DFT results

Ge₁₀SiC (space group Cm) | GFN1-xTB (tight binding) | atomic volume: 22.0 Å³/atom
Zn3N2 (space group P-3m1) | r2SCAN+D3(BJ)-ATM | formation energy from the elements: 0.12 eV/atom [experimental value: Zn3N2 (Ia-3): formation enthalpy -43.5 kJ/mol (powder, high-temperature oxide melt drop solution calorimetry)]
CoNi₂InSb (space group P3m1), in the unit cell of PdNi₂InSb | r2SCAN+rVV10 | density of states within about 0.2 eV of the Fermi energy: 0.783 states/eV per atom
GeHfO₃ (space group Pm-3m), 3 GPa | DFT (r2SCAN) | atomic volume: 13.4 Å³/atom
NaAuF₄ (space group P4/mmm) | DFT (LDA) | atomic volume: 18.0 Å³/atom [experimental value: NaAuF4 (I4/mcm): volume 13.90 Å³/atom (diffraction)]
K₂MgC₂O₆ (space group R-3m) | DFT (PBEsol) | formation energy from the elements: -1.99 eV/atom
Y2SSe2 (space group R3m) | rev-vdW-DF2 | single-crystal elastic constant C13: 13.47 GPa | single-crystal elastic constant C33: 36.88 GPa | single-crystal elastic constant C44: 7.65 GPa | Voigt-Reuss-Hill Poisson ratio ν_VRH: 0.279
TaS₂, two-dimensional crystal, uniaxially strained in-plane by +2.4%, normal to a shortest lattice vector, remaining dimensions unchanged | DFT (PBEsol) | density of states within about 0.2 eV of the Fermi energy: 0.777 states/eV per atom | E(ε) − E(0): 6.553 meV atom⁻¹ | in-plane uniaxial stress (+ tensile, − compressive): 2.830 N/m
L12 Fe₃Pt, ε_biax = +1% in the (111) plane, all other strains zero | DFT (LDA) | density of states within about 0.2 eV of the Fermi energy: 1.278 states/eV per atom | average vF: 2.873 10⁵ m/s | spin polarization around the Fermi energy: -45.19 % | maximum local spin moment: 2.665 Bohr magnetons [experimental value: unstrained Fe3Pt (Cu3Au type, Pm-3m): ordered moment 2.7 μB (for Fe, 4.2 K, atomically ordered)]
TaNb₃B₄ (space group Pm-3m), under uniaxial strain of -0.8% in the [110] direction | DFT (r2SCAN) | density of states within about 0.2 eV of the Fermi energy: 0.209 states/eV per atom | E(ε) − E(0): 0.857 meV atom⁻¹ | uniaxial stress (+ tensile, − compressive): -2.878 GPa
Sn4GeTe5 (space group I4/mmm), +3% uniaxial strain along [001] | MS0 | E(ε) − E(0): 10.77 meV atom⁻¹ | uniaxial stress (+ tensile, − compressive): 3.425 GPa
AgTlO₂ (space group R-3m), under biaxial strain of +1.2% in the (11-20) plane | DFT (LDA) | calculated energy band gap: 0.00 eV
V₂Rh (space group I4/mmm) | optB86b-vdW | density of states within about 0.2 eV of the Fermi energy: 1.515 states/eV per atom | average vF: 2.688 10⁵ m/s
Mg₇Pb (space group P-6m2) | DFT (PBEsol) (remark: without LO-TO splitting) | highest Γ-point phonon frequency: 246 cm-1
ZnTlN3O6 (space group R3) | SevenNet-l3i5 (machine-learned potential) | softest optical mode frequency at q = 0 (negative if unstable): 50.46 cm-1
Hf₂ZrTaS₈ (space group P3m1), 8 GPa | rev-vdW-DF2 | density of states within about 0.4 eV of the Fermi energy: 0.235 states/eV per atom
C₂H₆Hg (space group P2₁/c) | vdW-DF2 | calculated min. direct gap: 4.449 eV
BiSbOSe₂ (space group Cmc2₁) | DFT (PBEsol) | atomic volume: 22.9 Å³/atom
Ta₆WSi (space group Pm-3) | SevenNet-0 (machine-learned potential) (remark: without LO-TO splitting) | highest Γ-point phonon frequency: 231 cm-1
SrN₆ (space group P2₁/m) | DFT (r2SCAN) | softest optical mode frequency at q = 0 (negative if unstable): 61.26 cm-1
YTiTaO₆ (space group P4₂nm) | SOGGA | directional harmonic mean hole mass ⟨1/mh*⟩⁻¹: 2.557 m_e
Rh₃ReAs₄ (space group Pm), under biaxial strain of +2% in the (001) plane | DFT (r2SCAN) | distance from Rh to its farthest first-shell neighbor: 3.054 Å | out-of-plane strain ε⊥ for the (001) orientation: -2.135 %
Sn₄SO₇ (space group R3) | DFT (LDA) (remark: doubtful: it includes the strain energy of another functional's geometry) | formation energy from the elements: -1.65 eV/atom
GaSe (space group Fm-3m) | PBEsol+D3(BJ) | density of states within about 0.2 eV of the Fermi energy: 0.379 states/eV per atom | average vF: 10.67 10⁵ m/s | ΔE (vs. I4/mmm phase): -1.88 meV atom⁻¹
C2N4O4S3 (space group C2/c) | HSE06+D3 | calculated energy band gap: 2.81 eV
Sn₂Pb₂SeTe₃ (space group Cmmm) | DFT (LDA) | calculated energy band gap: 0.00 eV
Fe4Al3 (space group I4/mmm) | PET-OMat-S (machine-learned potential) | softest optical mode frequency at q = 0 (negative if unstable): 129.0 cm-1
ZrNi₂In₅ (space group I4/mmm) | DFT (r2SCAN) | density of states within about 0.2 eV of the Fermi energy: 0.359 states/eV per atom
PtNi₄ (space group I4/mmm) | SevenNet-l3i5 (machine-learned potential) | formation energy from the elements: 0.00 eV/atom
Li₂HAsS₄ (space group P1) | DFT (r2SCAN) | atomic volume: 19.7 Å³/atom
Eu2AgAuAs2 (space group P-6m2), +3% uniaxial strain along [1-100] | DFT (r2SCAN) | atomic volume: 23.8 Å³/atom
epsilon-In₂S₃, under uniaxial strain of +1.5% in the [0001] direction | LMBJ | calculated min. direct gap: 1.909 eV [experimental value: unstrained In2S3 (β, I41/amd): smallest direct gap 2.0 eV (300 K, optical)]